compound & space group & system & measured & theory & calculated band gap [eV] \\
\hline
rhombohedral GaAl4N2As3 & R3m & - & - & PBEsol & 0.00 \\
monoclinic KAgO2 & C2/c & ε_biax = +1% in the (001) plane & - & HSE06 & 2.88 \\
orthorhombic In3SbTe2 (indium antimony telluride) & Immm & - & - & r2SCAN & 0.00 \\
monoclinic AuAlSe2 & P2/c & - & - & r2SCAN & 0.98 \\
trigonal CsKAsF6 & P3m1 & - & - & HSE06 & 0.00 \\
orthorhombic CaZrNb2B8 & Immm & - & - & HSEsol & 0.00 \\
ScAlB4 & P6/mmm & 2 + 2 superlattice & - & r2SCAN & 0.00 \\
Ti3NbZn2 & P4/mmm & - & - & HSE06 & 0.00 \\
tetragonal Ag2SI4 & I4/m & - & - & r²SCANh & 2.19 \\
rhombohedral KZn2BO3Cl2 & R32 & - & optical gap 6.39 eV (UV absorption) & HSE06 & 5.59 \\
tetragonal LaNbO4 (lanthanum orthoniobate) & I41/a & under uniaxial strain of -3% in the [001] direction & unstrained LaNbO4 (monoclinic fergusonite, C2/c): band gap 4.35 eV (powder, UV-vis diffuse reflectance) & GW (G0W0@HSE06) & 6.35 \\
tetragonal Cd4ZnSe5 & I-4m2 & - & - & LC-ωPBE & 6.24 \\